crystal; symmetry; case; theory; work function Φ [eV]; experimental value
IrSi (iridium monosilicide); No. 198; (210) face; r²SCAN; 5.05; IrSi (Pnma): work function 5.08 eV (photoemission in UHV)